Compound & Space group & System & Theory & Longitudinal sound velocity v_l (polycrystalline) [km/s] & Shear sound speed (polycrystalline) [km/s] & Debye temperature from elastic wave velocities [K] & experiment \\
\hline
NbRuFe4 & No. 216 & - & MACE-MPA-0 (machine-learned potential) & 5.268 & 2.831 & 401.2 & - \\
ScCu5 & No. 216 & - & SevenNet-0 (machine-learned potential) & 4.574 & 2.071 & 291.6 & - \\
AlIn3P4 & Cm & - & PET-OMAD-S (machine-learned potential) & 5.093 & 2.722 & 313.4 & - \\
HfZrTi2N2 & Pm & - & GGA-PBEsol & 6.522 & 3.593 & 497.9 & - \\
HfV2PtS8 & C2/m & - & r²SCAN & 4.151 & 2.388 & 291.2 & - \\
Ti2Nb2VFe & C2/m & - & GGA-PBEsol & 5.990 & 2.874 & 384.8 & - \\
RhBiS & P213 & - & PET-OMAD-S (machine-learned potential) & 4.570 & 2.496 & 310.3 & - \\
Zn2HfO4 & Fd-3m & - & PET-MAD-S 1.6 (machine-learned potential) & 5.587 & 2.615 & 387.9 & - \\
rock-salt SnAs & - & at 4 GPa & PET-OMAD-S (machine-learned potential) & 4.230 & 2.109 & 251.0 & SnAs (Fm-3m) at ambient pressure: Debye temperature 235 K (calorimetric) \\
RhIn2 & Fm-3m & - & r²SCAN & 4.125 & 1.901 & 231.0 & - \\
ZrPt4Sn & No. 216 & - & MACE-MPA-0 (machine-learned potential) & 4.016 & 1.794 & 230.8 & - \\
Ga2AsP & Cm & - & GGA-PBEsol & 5.405 & 3.142 & 374.3 & - \\
AgCuAl6 & Fm-3m & - & PET-OMAD-S (machine-learned potential) & 5.634 & 2.788 & 374.9 & - \\
LiNbOsSi & No. 216 & - & GGA-PBEsol & 5.915 & 3.198 & 445.1 & - \\
CuGaSeS & Cc & - & HSEsol & 5.008 & 2.655 & 326.6 & - \\
In2GaAl2N5 & No. 44 & - & GGA-PBEsol & 7.043 & 3.819 & 546.9 & - \\